PBE predicts that ordered Ta0.5Nb0.5P in Pmm2 (+1% uniaxial strain along [100], other dimensions held) has a D(E) averaged from about 0.2 eV below to about 0.2 eV above EF of 0.184 states/eV per atom. GFN1-xTB (tight binding) gives GaAlAs2 in P3m1 a G_VRH of 29.42 GPa, a Young's modulus (Voigt–Reuss–Hill average) of 76.10 GPa, a C11 of 104.6 GPa, a C12 of 46.40 GPa, a C13 of 31.64 GPa and a C33 of 124.2 GPa. PBEsol predicts that MgNiTi2O6 in R3 (+1% biaxial strain in the (0001) plane) has a magnetic moment of 0.2 μ_B/atom. PBE predicts that the strontium ruthenium oxide SrRuO3 in Imma (+0.75% biaxial strain in the (001) plane) has a magnetic moment of 0.4 μ_B/atom. As measured, unstrained SrRuO3 (perovskite) has a saturation moment per atom of 0.32 μB (approximate, ground state). PBEsol predicts that the magnesium iron fluoride MgFeF4 in Cmmm (remark: doubtful) has a lowest optical phonon frequency at Γ (imaginary shown as negative) of -53.33 cm-1. r2SCAN predicts that the lead iron niobium oxide Pb2FeNbO6 in P4/mmm (-1.6% biaxial strain in the (001) plane) has a magnetic moment of 0.5 μ_B/atom. r2SCAN predicts that calcite-type NiCO3 (spins alternating (0001) planes) has a highest spin moment of any atom of 1.681 Bohr magnetons and a relative energy E_rel (FM-initialized state taken as zero) of -10.07 meV per Ni atom. In the lab, NiCO3 (R-3c) shows an ordered moment of 1.9 μB (for Ni, at 4.5 K, by neutron diffraction, on a powder). optB88-vdW predicts that Co4Mn3Al in Im-3m has a V/N of 11 A^3/atom.